Volume: theory against experiment

C8H18Cl2Cu2S2 (P21/c)
- calculated, r2SCAN+rVV10: 9.33 Å³/atom
- lab: 9.82 Å³/atom (250 K, diffraction)
- lab: 9.73 Å³/atom (118 K, diffraction)

SnNbS2 (P63/mmc)
- calculated, PBE: 21.42 Å³/atom
- calculated, PET-OMAD-S (machine-learned potential): 20.4 Å³/atom
- calculated, PBEsol: 20.34 Å³/atom
- calculated, r²SCAN: 21.11 Å³/atom
- calculated, r2SCAN+rVV10: 20.82 Å³/atom
- lab: 20.78 Å³/atom (diffraction)

RbAu(SeO4)2 (C2/m)
- calculated, r²SCAN: 15.83 Å³/atom
- calculated, optB86b-vdW: 15.66 Å³/atom
- calculated, r2SCAN+rVV10: 15.07 Å³/atom
- lab: 15.55 Å³/atom (diffraction)

K6Si2O7 (P21/c)
- calculated, r²SCAN: 16.95 Å³/atom
- calculated, PBE: 17.75 Å³/atom
- calculated, MACE-MPA-0 (machine-learned potential): 17.76 Å³/atom
- calculated, PET-OMAD-S (machine-learned potential): 16.86 Å³/atom
- calculated, PBEsol: 16.85 Å³/atom
- lab: 17.05 Å³/atom (diffraction)

cubic perovskite RbHgF3
- calculated, PBE0: 18.99 Å³/atom
- calculated, SevenNet-0 (machine-learned potential): 19.88 Å³/atom
- calculated, PBEsol: 18.75 Å³/atom
- calculated, PBE: 19.72 Å³/atom
- calculated, r²SCAN: 18.71 Å³/atom
- lab: 17.86 Å³/atom (diffraction)

CuC3N3H4Cl (P-1)
- calculated, r2SCAN+rVV10: 10.74 Å³/atom
- lab: 11.39 Å³/atom (203 K, diffraction)

KH2PO3S (Cm)
- calculated, HSE06+D3: 13.87 Å³/atom
- calculated, r²SCAN: 14.34 Å³/atom
- calculated, HSE06: 14.78 Å³/atom
- calculated, PBE: 15.21 Å³/atom
- calculated, vdW-DF: 15.02 Å³/atom
- lab: 14.40 Å³/atom (293 K, diffraction)

Tl4SnS4 (P21/c)
- calculated, HSE06: 30.86 Å³/atom
- calculated, r2SCAN+rVV10: 28.22 Å³/atom
- lab: 28.52 Å³/atom (293 K, diffraction)